{"formula": "PdSn", "sg": "Pnma", "case": "+0.5% biaxial strain in the (010) plane", "xc": "RPBE", "volume per atom [A^3/atom]": 20.7, "measured": "unstrained PdSn (Pnma): volume 18.74 Å³/atom (diffraction)"}
{"formula": "KLiTaNbO6", "sg": "R3, No. 146", "xc": "SevenNet-0+D3(BJ) (machine-learned potential)", "volume per atom [A^3/atom]": 12.5}